How well do first-principles methods describe Ni20Zn3B6 (Fm-3m)?

Lattice constant a
- calculated, DFT-PBE: 10.48 Å
- measured: 10.555 Å (diffraction)

Volume
- calculated, DFT-PBE: 9.94 Å³/atom
- calculated, DFT-r2SCAN: 9.67 Å³/atom
- measured: 10.14 Å³/atom (diffraction)